First-principles data

1. calcium yttrium aluminum oxide (CaYAlO4) (I4mm): G0W0@r²SCAN theoretical G0W0 band gap 6.09 eV
2. sodium calcium iridium oxide (NaCaIr2O6) (Pmmn): DFT (r2SCAN) E_f -1.55 eV atom⁻¹
3. yttrium hafnium antimonide (Y16Hf15Sb16) (I-42m), NM calculation: DFT (r2SCAN) volume per atom 25.4 A^3/atom
4. KNa5Ra3Ba6Hg3As6S6 (P31m): DFT (r2SCAN) mass per unit volume 4.92 g/cm3, E_coh per atom 3.33 eV atom⁻¹
5. lithium copper gallium oxide (LiCuGa2O4) (Pc): DFT (r2SCAN) E_f -1.76 eV atom⁻¹
6. aluminum chromium oxide (AlCr3O6) (R3): DFT (r2SCAN) volume per atom 9.4 A^3/atom
7. barium tin sulfide (BaSnS3) (Pnma): r²SCAN+rVV10 E_f -1.37 eV atom⁻¹
8. CsNa2BO3 (Pmmn): DFT (r2SCAN) bulk modulus K 22 GPa
9. scandium iridium molybdenum oxide (ScIrMo6O16) (Immm): r²SCAN+U (remark: the magnetic order is undecided) magnetic moment 0.42 Bohr magnetons per atom
10. Zr2MnGe2 (P4/mbm), (221) surface: DFT (r2SCAN) surface energy per unit area 1.63 J/m^2
11. cesium scandium protactinium sulfide (CsSc2PaS4) (R-3m), (0001)-oriented surface: DFT (PBEsol) surface energy per unit area 0.36 J/m^2
12. Gd12Al17Si3O45N3 (P1), site: Gd1: an estimate of Ce³⁺'s light (PBEsol ΔSCF and a learned potential's force constants, scaled to measurement) estimated E_em (Ce³⁺, 5d→4f) 1.64 eV
13. SrRh intermetallic (Pm-3m): DFT (r2SCAN) magnetic moment 0.00 Bohr magnetons per atom
14. gold tantalum sulfide (AuTaS3) (Cmcm): HSE06 with spin-orbit coupling E_g,dir − E_g (HSE06+SOC) 0.28 eV, decrease in the HSE06 bandgap on including SOC -0.01 eV
15. thallium tin niobium sulfide (TlSnNb2S4) (P-3m1): DFT (PBEsol) mass per unit volume 6.57 g/cm3, formation energy with respect to competing phases 42 meV per atom, DOS at E_F 0.33 per eV per atom
16. TaMo2B2 (P4/mbm): DFT (LDA) volume per atom 11.4 A^3/atom
17. Sr3SiO5 (I4/mcm): DFT (r2SCAN) mass per unit volume 4.83 g/cm3, formation energy with respect to competing phases 11 meV per atom, E_coh per atom 5.91 eV atom⁻¹
18. Si3O3N2 (Ima2): DFT (r2SCAN) mass per unit volume 2.75 g/cm3, formation energy with respect to competing phases 14 meV per atom, E_coh per atom 6.28 eV atom⁻¹
19. W2NiPt3 intermetallic (Cm): DFT (r2SCAN) E_f -0.28 eV atom⁻¹
20. NaLiTeS3 (P21/c): DFT (r2SCAN) mass per unit volume 3.06 g/cm3, formation energy with respect to competing phases -1 meV per atom, E_coh per atom 3.10 eV atom⁻¹
21. platinum telluride (Pt3Te8) (R-3), (11-20)-oriented surface: RPBE work function 4.50 eV
22. zirconium titanium tungsten sulfide (Zr3Ti3W4S20) (P3): r²SCAN+rVV10 E_f -1.32 eV atom⁻¹
23. magnesium hafnium oxide (MgHfO3) (Pna21): hybrid DFT (HSE06) theoretical min. direct gap 6.45 eV, theoretical band-gap energy (incl. SOC) 6.42 eV
24. MnGa4Al intermetallic (I4/mcm): DFT (r2SCAN) mass per unit volume 6.02 g/cm3, formation energy with respect to competing phases 83 meV per atom, E_coh per atom 3.07 eV atom⁻¹, DOS at E_F 0.41 per eV per atom